DFT results

With GGA-PBEsol, we obtain for neutral interstitial Mg (Mg_i) in monoclinic MgV2O6 in C2/m, No. 12 (simulation box of 27 atoms) (remark: doubtful: the result may have an error that comes from the set-up or the analysis) a highest spin magnetic moment among all atomic sites of 0.463 μB. Calculations on triclinic ZnMnSiO5 in P-1, No. 2 with r2SCAN+rVV10 (remark: not the ground state) yield a highest spin magnetic moment among all atomic sites of 2.641 μB. Calculations on MnCO3 in P2/c with GGA-PBEsol (remark: not the ground state) yield a highest spin magnetic moment among all atomic sites of 4.306 μB. Experiment gives MnCO3 (calcite, R-3c) an ordered moment of 5 μB (for Mn). With r2SCAN+rVV10, we obtain for Rb2CoNi2S4 in Fmmm a highest spin magnetic moment among all atomic sites of 1.063 μB. With AM05, we obtain for neutral interstitial H (H_i) in tetragonal FrNaH2 in P4/nmm, No. 129 (simulation box of 32 atoms) (remark: doubtful: differences from other cells or methods may come from unequal k-meshes, smearings or other settings) a highest spin magnetic moment among all atomic sites of 0.247 μB. Calculations on tetragonal Tl2MnCl2Br4 in I4/mmm, No. 139 with PBEsol+SOC yield a highest spin magnetic moment among all atomic sites of 2.936 μB and a maximum absolute site-resolved orbital moment m_orb of 0.061 μB. With LDA+U, we obtain for the (110) surface plane of monoclinic CaV3O8 in C2/m, No. 12 (thickness t = 4.7 Å) a highest spin magnetic moment among all atomic sites of 0.979 μB. With r2SCAN+rVV10, we obtain for CsTiTe2 in C2/c a highest spin magnetic moment among all atomic sites of 0.960 μB. Calculations on tetragonal ReCr2O6 in P42/mnm, No. 136 with r2SCAN+rVV10 yield a highest spin magnetic moment among all atomic sites of 2.530 μB. When it is measured, the ordered moment is 1.63 μB (for Cr, 2 K, neutron powder diffraction). Calculations on the (10-10) surface plane of rhombohedral BaGdO3 in R-3c, No. 167 (thickness t = 7.1 Å) with HSE yield a highest spin magnetic moment among all atomic sites of 6.888 μB. Calculations on KMnF4 in P21/c with DFT-LDA yield a highest spin magnetic moment among all atomic sites of 3.600 μB. When it is measured, the ordered moment is 2.83 μB (for Mn, 1.5 K, neutron powder diffraction). With GGA-PBEsol, we obtain for the (100) surface of NaFeF3 in Pnma (8.5 Å film) a highest spin magnetic moment among all atomic sites of 3.502 μB. Calculations on Cr2CoGaO6 in R3 with AM05 yield a highest spin magnetic moment among all atomic sites of 2.691 μB. With DFT-LDA, we obtain for monoclinic CoSbO4 in C2/c, No. 15 a highest spin magnetic moment among all atomic sites of 1.593 μB. Calculations on rhombohedral Rb2AgCrCl6 in R-3, No. 148 with DFT-LDA yield a highest spin magnetic moment among all atomic sites of 2.828 μB. Calculations on the (001) surface of CuZrF6 in C2/m (4.1 Å film) with PBEsol+SOC yield a highest spin magnetic moment among all atomic sites of 0.718 μB and a maximum absolute site-resolved orbital moment m_orb of 0.048 μB. Calculations on tetragonal VMoF6 in P4/mmm, No. 123 with GGA-PBEsol yield a highest spin magnetic moment among all atomic sites of 2.230 μB. With DFT-LDA, we obtain for rhombohedral Mg2CrCo3S8 in R-3m, No. 166 (remark: not the ground state) a highest spin magnetic moment among all atomic sites of 2.743 μB. With r2SCAN-L, we obtain for trigonal MnPbTeO6 in P312, No. 149 (remark: not the ground state) a highest spin magnetic moment among all atomic sites of 2.670 μB. Calculations on the (11-20) surface plane of trigonal Ho2O3 in P-3m1, No. 164 (thickness t = 5.4 Å) with GGA-PBEsol (remark: not the ground state) yield a highest spin magnetic moment among all atomic sites of 3.909 μB. With GGA-PBEsol, we obtain for SrCu2B2O6 in I4/mcm (remark: not the ground state) a highest spin magnetic moment among all atomic sites of 0.607 μB. With HISS, we obtain for a two-dimensional crystal of monoclinic CuSO4 in P21/m, No. 11 (2-layer) (remark: not the ground state) a highest spin magnetic moment among all atomic sites of 0.790 μB. Calculations on the (110) surface plane of cubic TiVCoAl in F-43m, No. 216 (thickness t = 6.3 Å) with DFT-LDA yield a highest spin magnetic moment among all atomic sites of 1.708 μB. With HSEsol, we obtain for NpSe3 in P21/m a highest spin magnetic moment among all atomic sites of 3.098 μB.